crystal, symmetry, case, theory, result, experiment
α-lithium aluminate, -, -0.8% (11-20) biaxial strain, DFT-r2SCAN, mean atomic volume 7.9 Å³/atom, unstrained LiAlO2 (P41212): volume 10.52 Å³/atom (diffraction)
potassium azide, R-3m, -, DFT-PBEsol, lowest zone-center optical phonon frequency (negative if imaginary) 128.9 1/cm; ε∞ (isotropic average) 2.232; direction-averaged n(0) 1.494; optical birefringence (extraordinary minus ordinary) 0.384, "KN3 (I4/mcm): electronic permittivity 2.3, size of the birefringence 0.14 (at 589 nm, approximate value)"
gamma-molybdenum monocarbide, P-6m2, -, WC, in-plane ρλ product 15.21 10⁻¹⁶ Ω m²; ρ × λ parallel to the c axis 18.50 10⁻¹⁶ Ω m², -
Al2BAs3, P3m1, -, DFT-PBEsol, mean atomic volume 19.8 Å³/atom, -